HSE06+D3 run on C5H4F2OS2 (C2/c) finished: shortest distance from H to its first shell of neighbours = 1.086 Å, longest distance from H to its first shell of neighbours = 1.090 Å
rev-vdW-DF2 run on AuNCO (R-3, No. 148) (remark: doubtful) finished: hole mass (harmonic mean over directions) = 4.216 m_e
HSE06 hybrid DFT run on GaAu3Mn (P21/m, No. 11), FM finished: calculated band gap = 0.00 eV
SevenNet-l3i5 (machine-learned potential) run on Cu4PtCo2 (Imm2, No. 44) finished: volume = 12.2 Å³/atom
HISS run on iron monoaluminide (Pm-3m, No. 221), +2% [110] uniaxial strain, lateral dimensions fixed (remark: doubtful: the cells may be in different spin or electronic states, so their differences needn't come from the stated change) finished: density of states within about 0.2 eV of the Fermi level = 0.282 states/eV per atom, spin polarisation near the Fermi level = -42.96 %, largest spin moment on one atom = 2.664 μB; vs experiment: unstrained FeAl (Pm-3m): ordered moment 0 μB (for Fe)
SevenNet-0 (machine-learned potential) run on CuNdO3 (Pm-3m, No. 221) finished: bulk modulus = 190 GPa
HSE06 hybrid DFT run on Be3Cd3SSe5 (Cm, No. 8) finished: volume = 22.0 Å³/atom
MACE-MPA-0 (machine-learned potential) run on ScSiIO6 (P312, No. 149) finished: elastic constant C11 = 221.1 GPa, elastic constant C12 = 218.3 GPa, elastic constant C13 = 133.0 GPa, elastic constant C33 = 296.0 GPa, elastic constant C44 = 91.63 GPa
r2SCAN meta-GGA run on Pb2Ge3HgTe6 (C2/m, No. 12) finished: density = 7.458 g/cm³, mean distance to the nearest neighbour = 3.007 Å, lattice constant a = 19.38 Å, lattice constant b = 4.362 Å, lattice constant c = 8.671 Å, β of the conventional cell = 103.8 °
GGA-PBEsol run on Al3In4P6Sb (R3m, No. 160), in the unit cell of In4Ga3P6Sb finished: hole mass (harmonic mean over directions) = 0.262 m_e, shear modulus (Hill average) = 34.62 GPa, Young's modulus (Hill average) = 89.18 GPa, elastic constant C11 = 122.6 GPa, elastic constant C12 = 46.55 GPa
PET-MAD-S 1.6 (machine-learned potential) run on V3Si5Ge (C2, No. 5) finished: lowest optical phonon at the zone centre (negative if imaginary) = 160.5 cm⁻¹
r2SCAN+D3(BJ) run on Bi4Te2S (R-3m, No. 166) finished: density = 8.150 g/cm³, mean distance to the nearest neighbour = 3.025 Å, lattice constant a = 4.342 Å, lattice constant c = 42.05 Å, mean distance from the Bi site to its first shell of neighbours = 3.027 Å; vs experiment: density 8.39 g/cm³ (joséite-B, calculated from measured cell, X-ray cell), a = 4.33, c = 40.75 Å (X-ray diffraction)
rev-vdW-DF2 run on CN2OSe2 (P212121, No. 19) finished: formation energy = 0.40 eV/atom
HSE06+D3 run on C18H10Cl2O2S2 (P-1, No. 2), +1.5% [100] uniaxial strain, lateral dimensions fixed finished: mean distance to the nearest neighbour = 1.264 Å, shortest distance from O to its first shell of neighbours = 1.224 Å, longest distance from O to its first shell of neighbours = 1.224 Å
r2SCAN meta-GGA run on Fe2Ru9Cu (P4/mmm), +0.75% biaxial strain in the (001) plane (remark: doubtful) finished: net magnetic moment = 0.06 μB/atom
r2SCAN meta-GGA run on Ti3Ru2Cu (P-3m1) finished: volume = 14.4 Å³/atom